Calculations on Sr3Zr2SnO9 [P4/mmm] with rigid-ion Morse (force field) (remark: without LO-TO splitting) yield a highest optical phonon frequency at Γ of 901 cm⁻¹.

Calculations on rhombohedral LaScO3 [No. 167] (constrained to the LaLuO3 lattice) with LDA yield an average electron effective mass of 1.14 mₑ.

With PBE+D3, we obtain for Al3As2Sb [P3m1] (-3% biaxial strain in the (11-20) plane) an elastic strain energy of 19.06 meV per atom and a mean in-plane stress (negative in compression) of -4.072 GPa.

Calculations on tetragonal MgFe2O4 [No. 141] (under biaxial strain of +2.4% in the (100) plane) with r2SCAN yield a highest spin magnetic moment among all atomic sites of 4.093 μB. Experiment gives MgFe2O4 (spinel, Fd-3m) an ordered moment of 2.48 μB (for Fe, Fe3+ on octahedral B site, 14 mol% Mg on A sites, neutron diffraction).

Calculations on cubic InB3N4 [No. 215] with PBEsol yield an average electron effective mass of 0.90 mₑ.

Calculations on orthorhombic Ta3TiC4 [No. 47] (+1.5% strain applied along the [010] axis) with PBE yield an average volume per atom of 11 Å3/atom.

Calculations on orthorhombic Pb2TiSnO6 [No. 38] with PBE yield a calculated minimum vertical band gap of 2.001 eV.

With PBEsol, we obtain for PbCaTiSnO6 [F-43m] an average volume per atom of 13 Å3/atom.

With rev-vdW-DF2, we obtain for hexagonal WMoS2Se2 [No. 187] (+1% strain applied along the [1-100] axis) an average volume per atom of 19 Å3/atom.

Calculations on cubic antiperovskite Ca3SnO with revPBE+D3(BJ) yield an average volume per atom of 22 Å3/atom. Experimentally, Ca3SnO (Pm-3m) has a volume of 22.59 Å³/atom (diffraction).

With revPBE, we obtain for tetragonal LiBiPb2O6 [No. 123] (remark: doubtful: it includes the strain energy of another functional's geometry) an enthalpy of formation of -0.7 eV per atom.

With SevenNet-0 (machine-learned potential), we obtain for orthorhombic YTaPt2 [No. 38] (remark: without LO-TO splitting) a highest optical phonon frequency at Γ of 169 cm⁻¹.

With r2SCAN, we obtain for hexagonal MoP (under biaxial strain of +1% in the (10-10) plane) (remark: without LO-TO splitting) a highest optical phonon frequency at Γ of 400 cm⁻¹. As measured, unstrained MoP (P-6m2) has a highest zone-centre phonon of 409 cm⁻¹ (single crystal, Raman at room temperature).

With BLYP, we obtain for hexagonal HfN [No. 187] an average volume per atom of 13 Å3/atom. Experiment gives HfN (Fm-3m) a volume of 11.53 Å³/atom (diffraction).

Calculations on orthorhombic FePtPd6 [No. 63] with PET-OMat-S (machine-learned potential) yield an average volume per atom of 15 Å3/atom.

With PET-MAD-S 1.6+D3(BJ) (machine-learned potential), we obtain for Rb2BaZnF6 [P4/mmm] a K0 of 43 GPa.

Calculations on hexagonal SiGe2 [No. 187] with GFN1-xTB (tight binding) yield an average volume per atom of 24 Å3/atom.

With PBE, we obtain for hexagonal CsRbMg2Cl6 [No. 187] an average volume per atom of 29 Å3/atom.

Calculations on CsCl-type YRh with r2SCAN (remark: doubtful) yield an average DOS within approximately ±0.2 eV of the Fermi level of 0.333 states/eV per atom and an average band velocity magnitude at EF of 3.895 10⁵ m/s.

Calculations on SiO2 [Pccn] with r2SCAN0 yield a calculated bandgap energy of 8.7 eV. As measured, SiO2 (phase not stated) has a band gap of 9.0 eV (indirect).

With r2SCAN+rVV10, we obtain for trigonal PbSi3C3Sn [No. 156] an average DOS within approximately ±0.2 eV of the Fermi level of 0.214 states/eV per atom.

With PBEsol, we obtain for ScAlN2 [P4/mmm] (+2.4% biaxial strain in the (100) plane, other dimensions held) (remark: without LO-TO splitting) a highest optical phonon frequency at Γ of 577 cm⁻¹.

Calculations on tetragonal Hf2CS2 [No. 139] with PBE+D3(BJ) (remark: doubtful) yield an average DOS within approximately ±0.2 eV of the Fermi level of 0.076 states/eV per atom.

Calculations on monoclinic InGa5N4As2 [No. 8] (+3% strain along [010], no Poisson relaxation) with PBEsol yield a calculated bandgap energy of 0.0 eV.

Calculations on rhombohedral Ru2Cu3 [No. 166] (under biaxial strain of -1% in the (0001) plane) with PBEsol yield an average DOS within approximately ±0.2 eV of the Fermi level of 0.765 states/eV per atom, an elastic strain energy of 3.826 meV per atom and a mean in-plane stress (negative in compression) of -4.921 GPa.

Calculations on rock-salt ZrN with WC yield an average DOS within approximately ±0.2 eV of the Fermi level of 0.327 states/eV per atom.

With PBE, we obtain for rhombohedral InGaS3 [No. 148] (+1.5% strain along [0001], no Poisson relaxation) a nearest-neighbor distance averaged over all atoms of 2.482 angstrom, a d_min(S–first shell) of 2.457 angstrom and a longest S bond length in the first coordination shell of 2.776 angstrom.

Calculations on monoclinic IrV3O8 [No. 12] with PBEsol yield an average volume per atom of 10 Å3/atom.

With r2SCAN, we obtain for tetragonal BaSr2Ti3O9 [No. 123] (under biaxial strain of +0.8% in the (001) plane) an a-axis lattice constant of 3.973 angstrom, a c lattice constant of 11.77 angstrom, a theoretical density of 5.365 g/cm^3, a nearest-neighbor distance averaged over all atoms of 2.128 angstrom, a d_min(O–first shell) of 1.933 angstrom and a longest O bond length in the first coordination shell of 2.009 angstrom.

Calculations on trigonal PbGe2C3 [No. 156] with PBEsol yield a wavenumber of the lowest-lying optical phonon at the Brillouin zone centre (negative if imaginary) of 79.40 cm⁻¹.

Calculations on tetragonal Cd3SeTe2 [No. 119] (-3.6% strain applied along the [100] axis) with PBEsol yield a c lattice constant of 19.45 angstrom, a theoretical density of 5.852 g/cm^3, a nearest-neighbor distance averaged over all atoms of 2.722 angstrom, a d_min(Cd–first shell) of 2.653 angstrom, a longest Cd bond length in the first coordination shell of 2.792 angstrom and a strain averaged over the two transverse directions of 1.245 %.

With PBEsol+D3(BJ), we obtain for tetragonal Cu2HgSnSe4 [No. 82] an elastic tensor component C44 of 24.14 GPa, a Poisson's ratio (Voigt–Reuss–Hill average) of 0.380, a longitudinal wave velocity of the polycrystalline aggregate of 3.632 km/s, a vt (polycrystal) of 1.599 km/s and a Debye temperature from elastic constants of 185.7 K.